La₂Co₃Ga (space group R3̄m, #166)
functional: BEEF-vdW
density of states N(E) averaged over approximately E_F ± 0.2 eV: 0.545 states/eV per atom

Ta₃WFe₂ (space group P4/mmm, #123)
functional: TM
net magnetization: 0.2 μB/atom

Cu2Cr2O7 (space group C2/m)
functional: r2SCAN
average distance from the Cu site to its 6 nearest neighbors: 2.207 Å

Ca2AlBiO6 (space group R3)
functional: PBEsol
heat of formation: -2.4 eV/atom

HfZrVS6 (space group Cm), spins ferromagnetic
functional: r²SCAN+D3(BJ)
average volume per atom: 21 A^3/atom

AgNiI₄ (space group C2, #5)
functional: MACE-MPA-0 (machine-learned potential)
average volume per atom: 40 A^3/atom

Li2Pb2Se3 (space group C2/m)
functional: PET-MAD-S 1.6 (machine-learned potential)
compression modulus: 22 GPa

Ag₂Se (space group Cmcm, #63)
functional: MS-PBEl
average volume per atom: 24 A^3/atom
measured: Ag2Se (P212121): volume 19.80 Å³/atom (diffraction)

TiRe₃S₄Se₄ (space group P3m1, #156)
functional: r2SCAN
remark: doubtful: it includes the strain energy of another functional's geometry
heat of formation: -0.5 eV/atom

Sn₂BiScSe₂S₃ (space group Cm, #8), (001) biaxial strain, ε = +2.4%
functional: GLLB-SC
calculated direct band gap: 1.390 eV

CSe2 (space group Pnma)
functional: mBEEF
remark: doubtful: it includes the strain energy of another functional's geometry
heat of formation: 0.7 eV/atom

Pb₄MgS₃Se₂ (space group I4mm, #107)
functional: r2SCAN
hole conductivity effective mass (directional harmonic mean): 0.292 m_0

As₂S₃ (space group P2₁/m, #11), at the lattice parameters of Sb₂S₃
functional: SOGGA11
reflectance R at λ = 589 nm: 54.88 %
refractive index at a wavelength of 589 nm: 3.147
extinction coefficient k at 589 nm: 3.271
refractive index at a wavelength of 193 nm: 1.250
extinction coefficient k at 193 nm: 1.547
measured: unstrained As2S3 (amorphous, glass): refractive index 2.4356 (at 1600 nm)

Ti2Au2AlTl (space group P-4m2)
functional: HSEsol+SOC
remark: without LO-TO splitting
highest Γ-point phonon frequency: 307 cm^-1

Ga₂S₂Te (space group R3̄m, #166), (0001) biaxial strain, ε = -2%
functional: HSE06+D3(BJ)
calculated bandgap: 0.0 eV

NbRu₄Al₃ (space group I4₁/amd, #141)
functional: PBEsol
compression modulus: 233 GPa

Y₂SbTe (space group Imma, #74)
functional: MACE-MPA-0 (machine-learned potential)
heat of formation: -1.3 eV/atom

V₂NiRu₇Si₆ (space group Fmm2, #42), (001) plane strained biaxially by -2.25%, remaining dimensions unchanged
functional: PBEsol
density of states N(E) averaged over approximately E_F ± 0.4 eV: 0.533 states/eV per atom
strain energy: 26.18 meV/atom
average in-plane normal stress (+ tensile, − compressive): -15.71 GPa

InTe₂ (space group P3̄m1, #164), (101̄0) plane strained biaxially by +1%, remaining dimensions unchanged
functional: PBEsol
calculated bandgap: 0.0 eV

C₁₆H₆F₄N₂O₂ (space group P2₁/c, #14)
functional: HISS
remark: doubtful
m_e*: 3.96 m_0

Mg₄MnCd₃S₄Te₄ (space group Cm, #8), uniaxial strain ∥ [010]: +1.5%
functional: r2SCAN
longest Mg–X distance (X = first-shell neighbor): 2.783 Å
average lateral strain: -0.533 %

BeCuGaSe₃ (space group P1, #1), Cm site ordering, fraction of unlike pairs = 71%
functional: HSE06
calculated bandgap: 1.8 eV

Sr₆LiMgIn₄ (space group C2/m, #12), uniaxial strain ∥ [100]: -0.5%
functional: PBEsol
average volume per atom: 33 A^3/atom

NbFe4Co (space group F-43m)
functional: PBEsol
average volume per atom: 12 A^3/atom

MgIn2HfN4 (space group P2/m)
functional: LAK
calculated direct band gap: 2.757 eV

BaNiSi (space group P213), on the lattice of BaPdSi
functional: r2SCAN
density of states N(E) averaged over approximately E_F ± 0.4 eV: 0.399 states/eV per atom

Ta₂Ag (space group Fmmm, #69)
functional: PBEsol
density: 15.08 g/cm^3
mean NN distance: 2.785 Å
lattice constant a: 3.506 Å
cell length b: 4.328 Å
lattice parameter c: 13.64 Å
average distance from the Ag site to its 12 nearest neighbors: 2.943 Å

scrutinyite (PbO₂), uniaxial strain ∥ [100]: -0.8%
functional: r2SCAN
lattice constant a: 5.017 Å
cell length b: 5.981 Å
lattice parameter c: 5.507 Å
density: 9.615 g/cm^3
mean NN distance: 2.140 Å
distance from lead to the closest atom in its first coordination shell: 2.140 Å
measured: PbO2 (Pbcn): a = 4.948, b = 5.951, c = 5.497 Å (diffraction, on the paper's own axes); unstrained PbO2 (α, Pbcn): density 9.67 g/cm³

La2Ir4GePb3 (space group P-4m2)
functional: PET-MAD-S 1.6 (machine-learned potential)
heat of formation: -0.3 eV/atom

TiInF6 (space group R-3)
functional: LDA
remark: doubtful: it relaxed to a cell whose proportions differ from the given one's by over 8%
density of states N(E) averaged over approximately E_F ± 0.2 eV: 0.412 states/eV per atom
largest local magnetic moment (spin contribution): 0.000 Bohr magnetons

NiAs-type TiTe, P = 4.5 GPa
functional: N12
average volume per atom: 19 A^3/atom
measured: TiTe (P63/mmc) at ambient pressure: volume 20.34 Å³/atom (diffraction)

MnGeS₄ (space group C2/m, #12)
functional: rVV10
remark: without LO-TO splitting
highest Γ-point phonon frequency: 341 cm^-1